Experiment gives LiI (Fm-3m) a = 6 Å (rock salt, X-ray diffraction) and a density of 4.06 g/cm³ (activated scintillator). cubic LiI was studied in PBEsol, where its lattice parameter along the a axis equals 5.904 Å, its ρ equals 4.321 g cm⁻³, its average nearest-neighbor distance equals 2.952 Å and its Li–neighbour distance averaged over the 6 closest atoms equals 2.952 Å.

Experimentally, YNiSb (F-43m) at ambient pressure has a = 6.312 Å (diffraction). Within PBEsol, half-Heusler YNiSb (P = 3 GPa) is found to have a lattice parameter along the a axis of 6.213 Å, a ρ of 7.460 g cm⁻³, an average nearest-neighbor distance of 2.690 Å, a d_min(Ni–first shell) of 2.690 Å, a distance from Ni to its farthest first-shell neighbor of 2.690 Å and a relative volume change of -2.725 %.

In experiments on unstrained HfW2 (Cu2Mg type, Fd-3m), the density is 17.03 g/cm³. In experiments on unstrained HfW2 (Fd-3m), a = 7.582 Å (diffraction). Within PBEsol, C15 HfW2 in Fd-3m (-1% uniaxial strain along [111]) is found to have a lattice parameter along the a axis of 7.532 Å, a ρ of 16.98 g cm⁻³, an average nearest-neighbor distance of 2.803 Å, a d_min(Hf–first shell) of 3.105 Å, a distance from Hf to its farthest first-shell neighbor of 3.271 Å and a mean lateral strain ε_lat of 0.309 %.

As measured, HfC (Fm-3m) has a = 4.643 Å (NaCl type) and a density of 12.3 g/cm³ (rocksalt, 298 K). rock-salt HfC in Fm-3m was studied in PBEsol, where its lattice parameter along the a axis equals 4.605 Å, its ρ equals 12.96 g cm⁻³, its average nearest-neighbor distance equals 2.303 Å, its d_min(C–first shell) equals 2.303 Å and its distance from C to its farthest first-shell neighbor equals 2.303 Å.

Experimentally, unstrained AlN (P63mc) has a density of 3.3 g/cm³ (ceramic, 99% purity). Experimentally, unstrained AlN (wurtzite, P63mc) has a = 3.112 Å. w-AlN (+1% axial strain in the [11-20] direction) was studied in PBEsol, where its lattice parameter along the a axis equals 3.116 Å, its lattice parameter c equals 4.978 Å, its ρ equals 3.232 g cm⁻³, its average nearest-neighbor distance equals 1.894 Å, its d_min(N–first shell) equals 1.894 Å and its distance from N to its farthest first-shell neighbor equals 1.906 Å.

In the lab, RuSe2 (C2 (pyrite type), Pa-3) at ambient pressure shows a = 5.92 Å. In the lab, RuSe2 (pyrite, Pa-3) at ambient pressure shows a density of 8.25 g/cm³. pyrite-type RuSe2 (P = 1.5 GPa) was studied in PBEsol, where its lattice parameter along the a axis equals 5.901 Å, its ρ equals 8.370 g cm⁻³, its average nearest-neighbor distance equals 2.453 Å, its d_min(Ru–first shell) equals 2.453 Å, its distance from Ru to its farthest first-shell neighbor equals 2.453 Å and its relative volume change equals -0.895 %.

Experiment gives AlNi (Pm-3m) a = 2.887 Å (B2 (CsCl type), stoichiometric) and a density of 5.9 g/cm³ (B2, approximate). Within PBEsol, B2 AlNi is found to have a lattice parameter along the a axis of 2.862 Å, a ρ of 6.066 g cm⁻³, an average nearest-neighbor distance of 2.479 Å and an Al–neighbour distance averaged over the 8 closest atoms of 2.479 Å.

Measurements on unstrained Ta2C (Mo2C type, P-3m1) find a density of 15.05 g/cm³ (x-ray). Measurements on unstrained Ta2C (Mo2C type, pseudohexagonal, P-3m1) find a = 3.104, c = 4.941 Å. anti-CdI2-type Ta2C (+3% axial strain in the [0001] direction) was studied in PBEsol, where its lattice parameter along the a axis equals 3.076 Å, its lattice parameter c equals 5.068 Å, its ρ equals 14.95 g cm⁻³, its average nearest-neighbor distance equals 2.185 Å, its d_min(Ta–first shell) equals 2.185 Å and its distance from Ta to its farthest first-shell neighbor equals 2.185 Å.

In experiments on LaAlO3 (perovskite, R-3c) at ambient pressure, a = 3.778 Å (pseudocubic one-formula cell). In experiments on LaAlO3 (rhombohedral perovskite, R-3c) at ambient pressure, the density is 6.51 g/cm³. Within r2SCAN, rhombohedral LaAlO3 in R-3c, No. 167 (P = 9 GPa) is found to have a lattice parameter along the a axis of 5.289 Å, a lattice parameter c of 12.93 Å, a ρ of 6.802 g cm⁻³, an average nearest-neighbor distance of 2.004 Å, a d_min(Al–first shell) of 1.872 Å and a distance from Al to its farthest first-shell neighbor of 1.872 Å.

In the lab, unstrained SiO2 (stishovite, P42/mnm) shows a = 4.178 Å (296 K, X-ray diffraction) and a density of 4.3 g/cm³ (approximate value). rutile-type SiO2 (-1% axial strain in the [110] direction) was studied in PBEsol, where its lattice parameter along the a axis equals 4.174 Å, its lattice parameter c equals 2.687 Å, its ρ equals 4.262 g cm⁻³, its average nearest-neighbor distance equals 1.767 Å, its d_min(Si–first shell) equals 1.764 Å and its distance from Si to its farthest first-shell neighbor equals 1.812 Å.

GaAlP2 in P3m1, No. 156 (P = 4 GPa) was studied in PBEsol, where its lattice parameter along the a axis equals 3.791 Å, its lattice parameter c equals 6.248 Å, its ρ equals 3.388 g cm⁻³, its average nearest-neighbor distance equals 2.326 Å, its d_min(Ga–first shell) equals 2.326 Å and its distance from Ga to its farthest first-shell neighbor equals 2.330 Å.

zinc blende SiGe was studied in PBEsol, where its lattice parameter along the a axis equals 5.557 Å, its ρ equals 3.898 g cm⁻³, its average nearest-neighbor distance equals 2.406 Å, its d_min(Si–first shell) equals 2.406 Å and its distance from Si to its farthest first-shell neighbor equals 2.406 Å.